First-principles data

1. Ag$_2$Zn$_2$GeSiTe$_6$ (space group P2$_1$): TASK excess of the minimum direct energy gap over E$_g$ (DFT, TASK functional) 0.03 eV
2. ScTaN$_2$ (10-10) (space group P6$_3$/mmc): DFT-r2SCAN γ$_{surf}$ 2.4 J m⁻²
3. MgSnN2 (space group R-3m): DFT-HSE06 theoretical min. direct gap 3.42 eV [experiment: MgSnN2 (alloy, Fm-3m): band gap 2.3 eV]
4. Ag$_2$AuGe$_2$Si$_3$P$_6$ (space group I-42m), temperature: 900, bands: hse06, doping: 19: Boltzmann transport in two models of scattering (r²SCAN's bands fitted to HSE06's, with spin-orbit coupling) dual-sign Seebeck coefficient at 900 K -109 μV K⁻¹
5. lead metaniobate (PbNb$_2$O$_6$) (space group C2/c): DFT-HSE06 theoretical energy band gap 4.0 eV
6. Cu$_2$SiTe$_3$ (space group Pnma): r²SCAN+rVV10 net magnetic moment μ 0.0 μB per atom
7. CsRb$_2$Ag$_2$GaSeS$_3$ (space group P2$_1$/c): r²SCAN+rVV10 formation enthalpy -1.0 eV/atom
8. TlCuHfTe3 (space group Pnma): r²SCAN's bands fitted to HSE06's (with spin-orbit coupling) HSE06+SOC band gap of the bands used 0.47 eV
9. Mg$_2$Sb$_3$(BF$_4$)$_4$F$_9$ (space group P3): r²SCAN+rVV10 theoretical energy band gap 4.9 eV
10. KBeBAs$_2$ (1 0 1) (space group I-4m2): r²SCAN+rVV10 γ$_{surf}$ 0.3 J m⁻²
11. RhSn (20-21) (space group P6/mmm): DFT-r2SCAN γ$_{surf}$ 1.3 J m⁻²
12. vanadium dioxyfluoride (VO$_2$F) (space group Pmma): r²SCAN+U cell volume per atom 15 Å³ per atom
13. Pt7Hf6SnS28 (space group R-3): r²SCAN+rVV10 K$_0$ 41 GPa
14. B8 aluminum arsenide: DFT-r2SCAN cell volume per atom 18 Å³ per atom [experiment: AlAs (F-43m): volume 22.67 Å³/atom (diffraction)]
15. ScHfPt$_6$ (space group Fm-3m): DFT-r2SCAN formation enthalpy -1.2 eV/atom
16. Ti$_5$ON$_4$ (space group I4/m): anisotropic Eliashberg theory in PBEsol superconducting critical temperature T$_c$ (anisotropic Migdal–Eliashberg) 7.5 K